How well do first-principles methods describe C2H3N (P21/c)?

Volume
- calculated, r2SCAN+D3(BJ)-ATM: 9.804 Å³/atom
- calculated, HSE06+D3(BJ): 10.23 Å³/atom
- calculated, r2SCAN+rVV10: 9.59 Å³/atom
- calculated, vdW-DF2: 10.3 Å³/atom
- calculated, rVV10: 9.732 Å³/atom
- calculated, r2SCAN+D3(BJ): 9.711 Å³/atom
- calculated, PET-OMAD-S+D3(BJ) (machine-learned potential): 9.379 Å³/atom
- calculated, LDA: 8.538 Å³/atom
- experiment: 9.72 Å³/atom (293 K, diffraction)
- experiment: 11.06 Å³/atom (201 K, diffraction)

Highest zone-center phonon (calculated without LO-TO splitting)
- calculated, HSE06+D3(BJ): 3157 cm⁻¹
- calculated, r2SCAN+D3(BJ): 3127 cm⁻¹
- calculated, vdW-DF2: 3038 cm⁻¹
- calculated, LDA: 2994 cm⁻¹
- calculated, rVV10: 3037 cm⁻¹
- calculated, PET-OMAD-S+D3(BJ) (machine-learned potential): 3020 cm⁻¹
- experiment: 3000 cm⁻¹ (81 K, infrared transmission)